First-principles data

Ag1 Au2 In1 (space group P4/mmm, tetragonal) by r2SCAN-L -> density of states within about 0.4 eV of the Fermi level 0.284 states/eV per atom
Cu1 Sc1 Si1 (space group P63/mmc, hexagonal) by PBEsol -> bulk modulus 115 GPa
NaTlTe2 (space group R-3m) by BEEF-vdW -> formation energy -0.33 eV/atom
C54-titanium disilicide, +1.2% axial strain in the [100] direction by HSE06 -> density of states within about 0.2 eV of the Fermi level 0.276 states/eV per atom, energy relative to the unstrained cell 1.842 meV/atom, uniaxial stress, positive in tension 3.609 GPa
Co1 Pt1 Se4 (space group P2/m, monoclinic), uniaxially strained by +3% along [010], zero transverse strain by LDA -> density of states within about 0.2 eV of the Fermi level 0.349 states/eV per atom
Cu2 Mg1 Y1 (space group P4/mmm, tetragonal) by r2SCAN -> density of states within about 0.2 eV of the Fermi level 0.513 states/eV per atom, mean Fermi velocity 6.145 10⁵ m/s, Drude plasma energy (mean over directions) 5.808 eV, Drude plasma energy (in the basal plane) 5.723 eV, Drude plasma energy (along c) 5.974 eV, resistivity times mean free path, ρλ (mean over directions) 10.29 10⁻¹⁶ Ω m²
Al1 K1 Se1 Te1 (space group I212121, orthorhombic) by PBEsol -> bulk modulus 23 GPa
AuCd-type NbPt by HSE06 -> volume 16.0 Å³/atom
Pb6SSe5 (space group C2/m), +0.5% biaxial strain in the (100) plane by GFN1-xTB (tight binding) (remark: without LO-TO splitting) -> highest zone-center phonon frequency 234 cm-1
La3 S6 Sc1 (space group P3m1, trigonal) by PBEsol -> formation energy -2.06 eV/atom
Ca4S3Se (space group P4/mmm), at 1 GPa by r2SCAN (remark: without LO-TO splitting) -> highest zone-center phonon frequency 290 cm-1
B2 La2 Ni1 Pd1 Rh4 (space group I4/mmm, tetragonal), +1.5% axial strain in the [001] direction by HSE06 -> volume 15.2 Å³/atom
RbHgGaF6 (space group P312) by PBEsol -> elastic constant C33 26.88 GPa, elastic constant C44 11.16 GPa, Poisson's ratio (Hill average) 0.346, longitudinal speed of sound in a polycrystal 3.038 km/s, transverse speed of sound in a polycrystal 1.475 km/s, elastic Debye temperature 187.5 K
Te1 Ti5 (space group C2/m, monoclinic) by r2SCAN -> lowest optical phonon at the zone centre (negative if imaginary) 116.4 cm⁻¹
Ca1 Ir1 Ta1 (space group P4/nmm, tetragonal), cell parameters taken from CaHfIr by PBEsol -> density of states within about 0.2 eV of the Fermi level 0.656 states/eV per atom, Drude plasma energy (mean over directions) 3.885 eV, Drude plasma energy (in the basal plane) 4.569 eV, Drude plasma energy (along c) 1.876 eV, resistivity times mean free path, ρλ (mean over directions) 15.97 10⁻¹⁶ Ω m², resistivity times mean free path, ρλ (in the basal plane) 11.50 10⁻¹⁶ Ω m²
Sn4SSe7 (space group P3m1), on the lattice of Pt4SSe7 by HSE06+D3(BJ) (remark: doubtful) -> calculated smallest direct gap 0.736 eV
Cd1 Hg2 Mg1 Te4 (space group I-42m, tetragonal) by PBE0 -> calculated smallest direct gap 1.613 eV
Ca2InGaN2 (space group P4mm), at 3 GPa by HISS -> calculated band gap 0.00 eV
scandium oxysulfide (space group P-3m1, trigonal), (0001)-plane biaxial strain: -1.5% by HSE06 -> calculated band gap 3.13 eV
Mg3VO4 (space group P2/c), -3.6% biaxial strain in the (100) plane by mTASK -> net magnetic moment 0.00 μB/atom
copper(I) selenide (space group Pn-3m, cubic) by PBEsol (remark: without LO-TO splitting) -> highest zone-center phonon frequency 343 cm-1
indium niobate (space group F-43m, cubic) by HSE06 -> calculated band gap 6.02 eV
Ba1 Ge1 In4 Si2 (space group P4/mmm, tetragonal), cell parameters taken from BaMg4GeSi2 by optB88-vdW -> density of states within about 0.2 eV of the Fermi level 0.499 states/eV per atom
Be2 Cd2 Hg1 S5 (space group R3m, rhombohedral) by HSE06 -> formation energy -0.68 eV/atom
SrThBr6 (space group C2/m), on the lattice of CaThBr6 by HSE06+D3(BJ) -> calculated band gap 4.87 eV
Li1 S2 Y1 (space group I41/amd, tetragonal), (001)-plane biaxial strain: -0.8% by PBEsol -> lowest optical phonon at the zone centre (negative if imaginary) 106.0 cm⁻¹, mean electronic relative permittivity 6.342, long-wavelength refractive index (mean over directions) 2.518, birefringence (extraordinary less ordinary index) -0.069
Y2Sc2AlN5 (space group R3m), +2% uniaxial strain along [1-100], other dimensions held by r2SCAN -> lowest optical phonon at the zone centre (negative if imaginary) 98.83 cm⁻¹
NaGdSe2 (space group R-3m), -0.8% biaxial strain in the (0001) plane by HSE06 -> lowest optical phonon at the zone centre (negative if imaginary) 106.8 cm⁻¹
Cu3 Ga1 Sr1 (space group I4mm, tetragonal) by r2SCAN (remark: without LO-TO splitting) -> highest zone-center phonon frequency 209 cm-1
Ba2ZrMnO6 (space group Fm-3m) by PBEsol (remark: not the ground state) -> formation energy -2.87 eV/atom
BaZrO3 (space group R-3) by SCAN+rVV10 -> volume 16.2 Å³/atom; vs experiment: BaZrO3 (Pm-3m): volume = 14.73 Å³/atom (diffraction)
Rb2TeBr4I2 (space group C2/m) by HSE06 -> calculated band gap 2.24 eV